First-principles data

rutile GeO2 (P42/mnm, tetragonal) by DFT (r2SCAN) (remark: doubtful: it includes the strain energy of another functional's geometry) => formation energy -1.80 eV/atom; vs measured: formation enthalpy -580.1 kJ/mol (298.15 K)
L12 AuPd3 by DFT-PBEsol => bulk modulus 192 GPa
pyrite-type S2Zn(001) surface, 6.0 Å film by HSE06@PBE => theoretical band gap 2.50 eV; vs measured: bulk S2Zn (Pa-3): band gap 2.7 eV
kesterite-type Cu2S4SnZn, magnesium substitutional on zinc (Mg(Zn)), 1 in 4 by DFT-PBEsol => substitution energy -1.10 eV
rhombohedral C3W2Zr2 (R3m, rhombohedral) by DFT (r2SCAN) => lattice constant a 3.166 Å, lattice constant c 30.69 Å
CsGaS2-mC16 (C2/c), (001) surface, 16.6 Å film by PBEsol+D3 => electron affinity 2.23 eV
SiTi, (001) surface slab, about 10 Å thick, with Al for the outermost Si by DFT-PBE (remark: doubtful) => work function 4.23 eV
rhombohedral Al3AsInSb3 (R3m, rhombohedral) by HSEsol => theoretical smallest direct gap 1.346 eV